Calculated properties

Ir-Sn compound Ir7Sn (space group No. 225)
functional: r2SCAN meta-GGA
formation energy: 0.0 eV/atom

Hg1 P4 Si2 Zn1 (space group No. 82)
functional: PET-OMat-S (machine-learned potential)
bulk modulus: 78 GPa

Pb3Ti2SnO9 (lead titanium tin oxide) (space group No. 8), -4.5% uniaxial deformation along [001]
functional: r2SCAN meta-GGA
lattice constant a: 10.06 Å
lattice constant b: 5.705 Å
lattice constant c: 6.631 Å
density: 8.556 g/cm³
mean distance to the nearest neighbour: 2.032 Å
shortest distance from Sn to its first shell of neighbours: 1.996 Å

Ti-Ta-Ir compound Ti2TaIr (space group No. 123)
functional: BEEF-vdW
density of states within about 0.2 eV of the Fermi level: 0.915 states/eV per atom
mean Fermi velocity: 3.541 10⁵ m/s
energy relative to the Ama2 structure: 45.21 meV/atom

Co-Cu-Al compound Co2Cu4Al (space group No. 12), biaxially strained by -1% in the (001) plane
functional: DFT (PBEsol)
net magnetic moment: 0.2 μB/atom

Sr2SnS3 (strontium tin sulfide) (space group No. 12)
functional: B3LYP
computed band gap: 3.2 eV

Mo1 S4 Se4 Sn3 (space group No. 156)
functional: SCAN+rVV10
remark: doubtful: it includes the strain energy of another functional's geometry
formation energy: -0.4 eV/atom

K2TaNbO6 (potassium tantalum niobium oxide) (space group No. 8), +1% uniaxial deformation along [001]
functional: HSE06 hybrid DFT
computed smallest direct gap: 3.912 eV

Mg2CdI6 (magnesium cadmium iodide) (space group No. 12), at a pressure of 8 GPa
functional: GLLB-SC
computed band gap: 3.2 eV

Ba2AgAl2O6 (barium silver aluminum oxide) (space group No. 12)
functional: MVS
density of states within about 0.4 eV of the Fermi level: 0.190 states/eV per atom

Cr2Ni2C (chromium nickel carbide) (space group No. 166)
functional: MACE-MPA-0 (machine-learned potential)
volume: 10 Å³/atom

Cr-Fe-Ni compound CrFe2Ni5 (space group No. 139), biaxially strained by -2% in the (001) plane
functional: optB86b-vdW
remark: doubtful
computed band gap: 0.0 eV

Be5 Cd3 S4 Se4 (space group No. 156), at a pressure of 4 GPa
functional: r2SCAN meta-GGA
mean electron effective mass: 0.32 m_e

Mn13Co2 (space group C2/m), at 5 GPa
functional: DFT (PBEsol)
remark: doubtful
lattice constant a: 10.35 Å
lattice constant b: 3.436 Å
lattice constant c: 8.798 Å
density: 9.011 g/cm³
mean distance to the nearest neighbour: 2.398 Å
shortest distance from Co to its first shell of neighbours: 2.406 Å

ZrTe3 (zirconium telluride) (space group No. 123)
functional: DFT (PBEsol)
formation energy: -0.1 eV/atom

SnO2 (tin oxide) (space group No. 61)
functional: DFT (PBEsol)
volume: 13 Å³/atom
measured: SnO2 (P42/mnm): volume 11.97 Å³/atom (diffraction)

ordered Hg0.75Zn0.25Se (space group No. 38), biaxially strained by +1.5% in the (100) plane
functional: DFT (PBEsol)
energy relative to the unstrained cell: 3.012 meV/atom
mean in-plane stress, positive in tension: 1.249 GPa

TaNbFe4 (space group P-3m1)
functional: DFT (PBEsol)
remark: doubtful
net magnetic moment: 0.1 μB/atom

VNi (space group P4/nmm)
functional: DFT-LDA
volume: 11 Å³/atom

Nb1 Pt4 S1 Se9 (space group No. 156)
functional: rev-vdW-DF2
volume: 21 Å³/atom

Y-Mg-Al compound YMgAl4 (space group No. 216)
functional: HSE06 hybrid DFT
formation energy: -0.3 eV/atom

Pd5PbAs (palladium lead arsenide) (space group No. 123), biaxially strained by -1.6% in the (001) plane
functional: DFT-LDA
volume: 16 Å³/atom

SrCaPd2Al4Si2 (space group C2), +2.4% biaxial strain in the (100) plane
functional: HSE06 hybrid DFT
remark: doubtful
energy relative to the unstrained cell: 9.689 meV/atom

BiNbO4 (bismuth niobium oxide) (space group No. 36), +1.5% biaxial strain parallel to (001), zero out-of-plane strain
functional: HSE06 hybrid DFT
mean distance to the nearest neighbour: 2.003 Å
shortest distance from O to its first shell of neighbours: 1.832 Å
longest distance from O to its first shell of neighbours: 2.329 Å